First-principles data

r2SCAN run on NiPt₅Cu (Amm2) finished: magnetic moment per atom = 0.2 μB/atom
r2SCAN run on TiN (P6₃/mmc) finished: ρ = 5.35 g/cm^3, signed distance to the hull of all other phases (positive above) = 70 meV atom⁻¹, cohesive energy = 6.61 eV/atom, density of states at the Fermi level = 0.37 per eV per atom; vs measured: TiN (Fm-3m): cohesive energy 305 kcal/mol; TiN (cubic, Fm-3m): density 5.4 g/cm³ (293 K)
HSEsol run on Tl₃SbS₃ (R3m) finished: enthalpy of formation = -0.3 eV/atom
r2SCAN+rVV10 run on BiAuTe₂ (Pnma) finished: bulk elastic modulus = 23 GPa
r2SCAN+U run on Mn2V4O13 (C2/m) finished: magnetic moment per atom = 0.0 μB/atom
r2SCAN+U run on SrBiMnFeO₆ (R3) finished: theoretical band gap = 1.5 eV
r2SCAN run on NaCu2O3 (Cmmm) finished: ρ = 4.67 g/cm^3, cohesive energy = 3.83 eV/atom
PBE run on MgCo₆P₄ (P6̄m2) finished: ρ = 6.65 g/cm^3, cohesive energy = 4.78 eV/atom, density of states at the Fermi level = 0.67 per eV per atom
r2SCAN+U run on VO2 (P6122) finished: volume = 24 Å³/atom; vs measured: VO2 (P21/c): volume 9.84 Å³/atom (diffraction)
PBEsol run on Mn5Si3-type Zr₅Si₃ (P6₃/mcm) finished: magnetic moment per atom = 0.0 μB/atom
r2SCAN run on NiPt₃O₆ (Cmmm) finished: magnetic moment per atom = 0.0 μB/atom
PBE run on CaHfN₂ (R3̄m) finished: ρ = 7.77 g/cm^3, cohesive energy = 6.27 eV/atom
r2SCAN run on Hf6OsGa2 (P-62m) finished: bulk elastic modulus = 129 GPa
r2SCAN run on Na₂CdS₂ (Ibam) finished: enthalpy of formation = -1.1 eV/atom
r2SCAN+U run on NiPdF4 (P-421m) finished: frequency of the highest optical mode at q = 0 neglecting LO–TO splitting = 498 cm^-1
r2SCAN+rVV10 run on 1H-CaAlSi (P-6m2) finished: ρ = 2.38 g/cm^3, signed distance to the hull of all other phases (positive above) = -3 meV atom⁻¹, cohesive energy = 4.04 eV/atom, density of states at the Fermi level = 0.32 per eV per atom
r2SCAN+rVV10 run on RbEuO₂ (R3̄m) finished: enthalpy of formation = -2.6 eV/atom
r2SCAN+rVV10 run on Cs₂ThCl₆ (Fm3̄m) finished: enthalpy of formation = -2.5 eV/atom; vs measured: Cs2ThCl6 (P-3m1): formation enthalpy -508.7 kcal/mol, or -2.451 eV/atom (298 K, solution calorimetry)
G₀W₀@r2SCAN, before the exciton run on α-LiAlO2 (R-3m) finished: theoretical E_g (G0W0, no excitonic correction) = 10.10 eV
r2SCAN run on Cs₂ZrSb₂ (Ibam) finished: ρ = 4.14 g/cm^3, signed distance to the hull of all other phases (positive above) = -23 meV atom⁻¹, cohesive energy = 3.13 eV/atom
r2SCAN+rVV10 run on Be(OH)₂ (C2) finished: ρ = 2.08 g/cm^3, signed distance to the hull of all other phases (positive above) = 45 meV atom⁻¹, cohesive energy = 4.66 eV/atom; vs measured: Be(OH)2 (P212121): density 1.9 g/cm³ (298 K), cohesive energy 4.4924 eV per atom (single crystal, atomization enthalpy at 298.15 K)
r2SCAN run on ZrTaTc₂ (Fm3̄m) finished: volume = 17 Å³/atom
r2SCAN run on AgUF₆ (P4₂/mcm) finished: magnetic moment per atom = 0.0 μB/atom
r2SCAN+rVV10 run on MoO3 (P21/m) finished: enthalpy of formation = -2.0 eV/atom; vs measured: MoO3 (orthorhombic, Pnma): formation enthalpy -745 kJ/mol (298 K)
PBEsol run on PmLuO₃ (Cm) finished: ρ = 8.78 g/cm^3
r2SCAN+rVV10 run on TlFeSe₂ (C2/m) finished: theoretical band gap = 1.0 eV; vs measured: band gap 0.68 eV (electrical conductivity vs temperature)
r2SCAN run on Mn₂GeSe₄ (P4̄2m) finished: current spin polarization along the optimal direction = 0.0 %, largest altermagnetic splitting between spin-up and spin-down bands = 0.00 eV, average altermagnetic spin splitting = 0.000 eV, energy gain of the most stable altermagnetic configuration over the lowest non-altermagnetic one = -5.2 meV per magnetic atom
r2SCAN+U+rVV10 run on MoCl₂ (P1̄) finished: volume = 26 Å³/atom; vs measured: MoCl2 (Cmce): volume 24.79 Å³/atom (diffraction)
r2SCANh run on BaCuSF (Cmcm) finished: enthalpy of formation = -2.3 eV/atom
r2SCAN run on inverse spinel CuGa2O4 (Imma) finished: ρ = 6.20 g/cm^3, signed distance to the hull of all other phases (positive above) = 32 meV atom⁻¹, cohesive energy = 4.67 eV/atom; vs measured: CuGa2O4 (spinel, Fd-3m): density 6.17 g/cm³ (X-ray density)
r2SCAN run on BaNiP₂ (Pmma) finished: enthalpy of formation = -0.9 eV/atom
r2SCAN run on RaReO₃ (Pm3̄m) finished: volume = 14 Å³/atom